DFT results

Compound	Space group	System	Theory	Remark	Result	experiment
MoW3O6	R3	-	PBEsol	-	formation energy -1.7 eV per atom	-
In2Ga2AsP2Sb	P2	-	PBEsol+D3	doubtful: the gap is so narrow that the bands may be crossed or inverted	calculated lowest direct bandgap 0.054 eV	-
ZnNb<sub>2</sub>B<sub>6</sub>	P6/mmm	-	PET-OMat-S (machine-learned potential)	without LO-TO splitting	highest-frequency Γ mode without LO–TO splitting 868 cm^-1	-
Sb<sub>2</sub>S<sub>2</sub>Te	C2/m	-	rev-vdW-DF2	without LO-TO splitting	highest-frequency Γ mode without LO–TO splitting 254 cm^-1	-
InGa<sub>3</sub>Te<sub>3</sub>S	P3m1	at 2 GPa	r2SCAN+D3(BJ)	-	cell parameter a 3.974 Å; unit cell dimension c 16.20 Å; D<sub>calc</sub> 5.540 g/cm^3; mean nearest-neighbour distance 2.543 Å; minimum distance from In to its nearest neighbors 2.539 Å; distance from indium to the furthest atom in its first coordination sphere 2.587 Å	-
Pb<sub>4</sub>SnTe<sub>5</sub>	Immm	-	PBEsol	-	min. optical phonon freq. at Γ (imag. as negative) 27.84 cm^-1; mean κ<sub>lat</sub> (T = 300 K) 1.626 W/mK; Tr(κ<sub>L</sub>)/3 at room temperature with zero isotopic mass variance 1.632 W/mK	Pb0.8Sn0.2Te (alloy, Fm-3m): thermal conductivity 0.92 W/(m K) (295 K, less the electrons' part)
LaAl	Pm-3m	lattice parameters set to YAl values	rSCAN	-	D(E) averaged from about 0.2 eV below to about 0.2 eV above E<sub>F</sub> 0.412 states/eV per atom; mean carrier speed at the Fermi energy 4.379 10⁵ m/s	-
In5P4Sb	Imm2	-	PET-OMAD-S (machine-learned potential)	-	Voigt–Reuss–Hill shear modulus 26.65 GPa; E<sub>Hill</sub> 69.40 GPa; Poisson's ratio (Voigt–Reuss–Hill average) 0.302; estimated Vickers hardness (empirical correlation) 4.023 GPa; polycrystalline longitudinal sound velocity 4.317 km/s; polycrystalline shear wave velocity 2.298 km/s	-